First-principles data

compound; space group; case; theory; volume per atom [Å³ per atom]; measured
wurtzite zinc oxide; P63mc; -0.75% [11-20] uniaxial strain; PET-OMat-S+D3(BJ) (machine-learned potential); 12; unstrained ZnO (P63mc): volume = 11.90 Å³/atom (293 K, diffraction)
rhombohedral K2Li2AsBr; R3m; 0.5 GPa; DFT-PBEsol; 32; -
trigonal HgZnSe2; P3m1; -; DFT (r2SCAN); 26; -
orthorhombic titanium monosilicide (TiSi); Cmmm; +1.6% [001] uniaxial strain; DFT-PBEsol; 14; -
Mg2SSe; P4/mmm; -1.5% uniaxial strain along [110]; DFT-PBEsol; 19; -
ScYAl4N6; Cm; -; DFT-PBEsol; 12; -
tetragonal NbZrO4; P-4m2; (100)-plane biaxial strain: +0.5%; PET-OMat-S (machine-learned potential); 11; -
monoclinic ZrTiSiGe; Pm; 3 GPa; DFT (LDA); 16; -